Measurements on AlGaO3 (alloy, R-3c) find a band gap of 6.45 eV (film, XPS energy-loss onset). HSE06@PBE gives the (0 0 1) β-AlGaO3 surface (16.7-Å-thick slab) a calculated Eg of 3.7 eV. Experimentally, bulk TiSi2 (C49, Cmcm) has a band gap of 0 eV (metallic, no gap). revPBE gives the (001) surface of C49 TiSi2 (space group Cmcm) (5.3 Å film) a calculated Eg of 0.0 eV. HSE06@PBE predicts that a 2D sheet of rhombohedral MoS2 (4-layer-thick film) has a calculated Eg of 1.4 eV. DFT (r2SCAN) gives a slab model of the (100) surface of CoGeRuSi (slab thickness of about 14 Å, surface indexed in the ordered cell) a calculated Eg of 0.0 eV.